compound; symmetry; case; theory; remark; result; experimental value
Ti2GaN; R3m, no. 160; -; PBEsol; -; bulk elastic modulus 170 GPa; Ti2GaN (P63/mmc): bulk modulus = 189 GPa (powder, synchrotron XRD in a diamond anvil cell to 50 GPa)
MgVO2; C2/m; +2% uniaxial strain along [100]; HSE06; -; "lattice parameter a 5.201 Å; b-axis lattice constant 3.015 Å; c-axis length 5.253 Å; ρ_calc 4.588 g/cm³; nearest-neighbor distance averaged over all atoms 2.113 Å; shortest bond length from Mg to its first coordination sphere 2.097 Å"; -
LaYCuZn; F-43m, no. 216; using the LaYAgZn cell parameters; LDA; -; "average DOS within approximately ±0.2 eV of the Fermi level 1.042 states/eV per atom; average Fermi velocity 3.071 10⁵ m/s"; -
Hf2Ti2CN2; Imm2, no. 44; -; HSE06; -; E_form -1.32 eV atom⁻¹; -
MgZn2F6; P-31m, no. 162; under 16 GPa; PBEsol; without LO-TO splitting; ω_max(Γ) 560 cm⁻¹; -
Ca2CuO3; Immm, no. 71; -; r2SCAN; without LO-TO splitting; ω_max(Γ) 659 cm⁻¹; highest zone-centre phonon = 670 cm⁻¹ (powder, FTIR transmission)
BaScPdCd; R3m, no. 160; -; GAM; doubtful: it relaxed to a cell whose proportions differ from the given one's by over 8%; "average DOS within approximately ±0.2 eV of the Fermi level 1.108 states/eV per atom; average Fermi velocity 2.607 10⁵ m/s"; -
BeCdSe2; Pmc21, no. 26; -; LDA; -; hole effective mass (harmonic mean over directions) 0.339 m₀; -
Si2Al3; R-3m, no. 166; using the Ga2Al3 cell parameters; PBEsol; -; "average DOS within approximately ±0.2 eV of the Fermi level 0.414 states/eV per atom; Drude plasma energy ħω_p averaged over directions 11.66 eV; in-plane Drude plasma frequency 11.76 eV; Drude ħω_p (c-axis component) 11.45 eV; ρ × λ (directional average) 5.314 10⁻¹⁶ Ω m²; ρλ figure of merit for basal-plane transport 5.266 10⁻¹⁶ Ω m²"; -
D022 VNi3; -; (001) in-plane biaxial strain of +0.75%; r2SCAN; without LO-TO splitting; ω_max(Γ) 271 cm⁻¹; -
TiNiGa; I4mm; -; HSE06; -; θD from the mean sound velocity 421.5 K; -
In2Ga4AlP7; Imm2, no. 44; uniaxial [100] strain of -1%; HISS; -; calculated smallest valence-to-conduction band gap at the same k-point 2.398 eV; -
LaInSi2; P-3m1, no. 164; -; PET-MAD-S 1.6 (machine-learned potential); -; E_form -0.45 eV atom⁻¹; -
Pd2CuIn; P4/mmm, no. 123; -; r2SCAN; -; bulk resistivity at room temperature 7.8 micro-ohm cm; -
Ti3Nb3Ir2; R32; -; MACE-MPA-0 (machine-learned potential); -; E_form -0.49 eV atom⁻¹; -
TaMo; Fd-3m, no. 227; -; LAK; -; E_form -0.07 eV atom⁻¹; -
BaSrTe2O6; R-3, no. 148; -; r2SCAN; doubtful: two programs disagree under PBEsol; effective mass of electrons 2.47 m₀; -
Ca4Sn2Se7S; Pm, no. 6; -; HSE06; -; "mean S–neighbor distance (5 nearest neighbors) 2.794 Å; mean Se–neighbor distance (5 nearest neighbors) 2.950 Å"; -
GaAl2N3; P3m1; -; PBEsol; -; "lowest optical phonon frequency at Γ (imaginary shown as negative) 144.6 cm⁻¹; orientation-averaged phonon thermal conductivity at 300 K 131.6 W m-1 K-1; κL (⊥ c, 300 K) 158.1 W m-1 K-1; c-axis lattice thermal conductivity at 300 K 78.73 W m-1 K-1; Tr(κL)/3 at 300 K with zero isotopic mass variance 138.8 W m-1 K-1"; -
K2AuBr2Cl2; Cmmm; -1% biaxial strain in the (001) plane; PBEsol; -; cell volume per atom 30.3 A^3/atom; -
In2TaNbO8; P2, no. 3; (010) in-plane biaxial strain of -0.75%; r2SCAN; -; "maximum first-shell Ta–neighbour separation r_max 2.128 Å; perpendicular strain ε⊥ along the (010) normal 0.800 %"; -
Al6PAs3Sb2; P3m1; on the lattice of Ga6PAs3Sb2; GAM; -; calculated smallest valence-to-conduction band gap at the same k-point 0.290 eV; -
MgRhZnGa; F-43m, no. 216; -; optB88-vdW; -; cell volume per atom 15.0 A^3/atom; -
In2Ga2SbAs3; P3m1, no. 156; -; rSCAN; -; average DOS within approximately ±0.2 eV of the Fermi level 0.021 states/eV per atom; -
MnPd5; Cmmm, no. 65; -; HSE06; -; net magnetic moment μ 1.01 Bohr magnetons per atom; -
CdHgZn2Te4; Amm2, no. 38; -; PET-OMat-S (machine-learned potential); -; E_form -0.38 eV atom⁻¹; -
CuHg2ScTe4; Cm, no. 8; -; r2SCAN; -; effective mass of electrons 0.11 m₀; -
Hf3W2; R-3m, no. 166; -; HSE06; -; bulk elastic modulus 161 GPa; -
TaRhPt; P63/mmc, no. 194; -; PET-OMat-S (machine-learned potential); -; bulk elastic modulus 243 GPa; -
Zr3SeS2H3Cl3; Cm; -; rVV10; -; cell volume per atom 17.7 A^3/atom; -
InLaPt2Al2; P-3m1, no. 164; -; rev-vdW-DF2; -; E_form -0.83 eV atom⁻¹; -
TiPt2In; Fm-3m; on the lattice of TiNi2In; PBEsol; without LO-TO splitting; ω_max(Γ) 263 cm⁻¹; -